Calculated properties

Q: What does GGA-PBEsol give for Pb2ZrHfO6 (R3m) (remark: doubtful: it includes the strain energy of another functional's geometry)?
A: The formation energy from the elements is -2.56 eV/atom.

Task: estimate the HSEsol result for rhombohedral GaO8Sc3Zn2 (R-3m, #166).
Answer: calculated direct band gap 4.657 eV

Task: estimate the r²SCAN result for tetragonal Cu2HgI4.
Answer: calculated energy gap 0.88 eV
When Cu2HgI4 (I-42m) is measured, the band gap is 1.96 eV (film, optical measurement).

Q: What does MACE-MPA-0 (machine-learned potential) give for PbGeSiN4 (Pm)?
A: The volume is 13.9 A^3/atom.